{"formula": "monoclinic TaNbP₄", "sg": "Cm, no. 8", "xc": "PET-OMat-S (machine-learned potential)", "lowest optical phonon at the zone centre (negative if imaginary) [cm⁻¹]": 139.4}
{"formula": "Mg4CdS5", "sg": "I-4m2", "case": "(100) surface, 6.0 Å film", "xc": "r2SCAN+rVV10", "electron affinity [eV]": 3.2}
{"formula": "hexagonal KHgAs", "sg": "P6₃/mmc, no. 194", "case": "(112̄0) surface, d_slab = 9.0 Å", "xc": "r2SCAN+D4+SOC", "remark": "doubtful: it includes the strain energy of another functional's geometry", "surface energy [J/m²]": 0.4}
{"formula": "hexagonal TiCu", "sg": "P6̄m2, no. 187", "case": "(112̄0) surface, d_slab = 4.1 Å", "xc": "PET-MAD-S 1.6 (machine-learned potential)", "surface energy [J/m²]": 1.8}
{"formula": "trigonal lead metaantimonate", "sg": "P3̄1m, no. 162", "case": "(112̄0) surface, d_slab = 8.1 Å", "xc": "HSE06@PBE", "ionization potential [eV]": 8.2}
{"formula": "cubic tin(IV) sulfide", "sg": "Fd3̄m, no. 227", "case": "(001) surface, d_slab = 7.9 Å", "xc": "DFT-PBE", "electron affinity [eV]": 5.1, "expt.": "SnS2 (2H polytype, hexagonal layered, P-3m1): electron affinity = 4.16 eV (single crystal, (001) face, 300 K, IPES and XPS secondary electron cut-off)"}
{"formula": "trigonal GaAlP₂", "sg": "P3m1, no. 156", "case": "(112̄0) surface, d_slab = 7.6 Å", "xc": "SCAN", "ionization potential [eV]": 6.0}
{"formula": "monoclinic In₃Ga₅Se₈", "sg": "Cm, no. 8", "case": "two-dimensional crystal, 2 layers thick", "xc": "PBE+D3(BJ)", "cleavage energy [J/m²]": 0.3}
{"formula": "tetragonal potassium aluminum tetrafluoride", "sg": "I4̄m2, no. 119", "case": "(100) surface, d_slab = 14.6 Å", "xc": "HSE06@PBE", "ionization potential [eV]": 10.8}
{"formula": "rhombohedral Pb₄Se₃Te", "sg": "R3̄m, no. 166", "case": "neutral vacancy on the selenium sublattice (site 2 of 2), 32-atom supercell, referenced to the pure elements", "xc": "PET-OMat-S (machine-learned potential)", "defect formation energy [eV]": 2.2}
{"formula": "zinc-blende cadmium selenide", "case": "aluminum substituting for cadmium, 1 in every 16 substituted", "xc": "PET-OMat-S+D3(BJ) (machine-learned potential)", "substitution energy [eV]": -0.3}
{"formula": "monoclinic GeSiO₄", "sg": "C2/m, no. 12", "case": "(100) surface, d_slab = 4.4 Å", "xc": "rigid-ion Morse (force field)", "remark": "doubtful", "surface energy [J/m²]": 1.5}
{"formula": "rhombohedral Cd₂SSe", "sg": "R3̄m, no. 166", "case": "arsenic substituting for sulfur, 12.5% As substitution", "xc": "DFT-PBE", "remark": "doubtful: the average over energy may be far from the value at the Fermi level itself, and can even change the other way", "density of states within about 0.4 eV of the Fermi level [states/eV per atom]": 0.186}
{"formula": "rhombohedral Ag₂Cu₂Al", "sg": "R3m, no. 160", "case": "(112̄0) surface, d_slab = 5.6 Å", "xc": "DFT-PBEsol", "work function [eV]": 4.2}
{"formula": "monoclinic AgGaSeTe", "sg": "Cm, no. 8", "case": "(010) surface, d_slab = 5.9 Å", "xc": "DFT-PBEsol", "mean distance to the nearest neighbour [Å]": 2.645, "distance between the film's outermost nuclei [Å]": 3.811, "shortest distance between two atoms [Å]": 2.598}
{"formula": "orthorhombic Mg₂LaNi", "sg": "Cmcm, no. 63", "xc": "MACE-MPA-0 (machine-learned potential)", "remark": "doubtful: it relaxed to a cell whose proportions differ from the given one's by over 8%", "energy of formation [eV per atom]": -0.3}